First-principles data

| Compound | Space group | System | Theory | Remark | Result | experiment |
|---|---|---|---|---|---|---|
| FePb2TaO6 | Fm-3m | under biaxial strain of +2% in the (111) plane | WC | doubtful | highest spin magnetic moment among all atomic sites 3.994 μB | unstrained FePb2TaO6 (alloy, R3m): ordered moment 3.08 μB (for Fe, 10 K, neutron powder diffraction) |
| Ti4InAlN2 | P-6m2 | - | PET-OMAD-S (machine-learned potential) | - | lowest ω_opt(Γ) (< 0 if imaginary) 76.20 1/cm | - |
| Ga6AlP2As5 | R3m | under uniaxial strain of -1% in the [0001] direction | GGA-PBEsol | - | average electron effective mass 0.07 m0 | - |
| In2GaSe2S | - | sheet, -1.5% uniaxial strain along a shortest lattice vector | HSE06@PBE | - | electron affinity 4.01 eV | - |
| KLiTaNbO6 | R3 | - | PBE0@PBE | - | theoretical electronic band gap 5.19 eV | - |
| NaHgVO4 | Cmcm | - | PBE+U | - | highest spin magnetic moment among all atomic sites 0.000 μB | - |
| Zr3Sc5Si8 | C2 | - | vdW-DF-cx | - | theoretical electronic band gap 0.00 eV | - |
| CoAuSi2 | Pmn21 | - | MACE-MPA-0 (machine-learned potential) | - | formation energy per atom -0.14 eV atom⁻¹ | - |